| crystal | symmetry | system | method | result | experiment |
|---|---|---|---|---|---|
| HfZrC2 | R-3m, rhombohedral | (11-20)-oriented surface, 4.9-Å-thick slab | PET-MAD-S 1.6 (machine-learned potential) | surface energy 3.72 J/m2 | - |
| FeCo3 | P-6m2, hexagonal | (11-20)-oriented surface, 4.9-Å-thick slab | CHGNet 0.3.0 (machine-learned potential) | surface energy 1.76 J/m2 | - |
| InGaTe2 | R-3m | (11-20) surface, 4.3 Å film | DFT (r2SCAN) | ionization energy 5.54 eV | - |
| fergusonite LaNbO4 | C2/c | - | DFT (PBEsol) | volume 13.6 Å³/atom | volume 13.95 Å³/atom (diffraction) |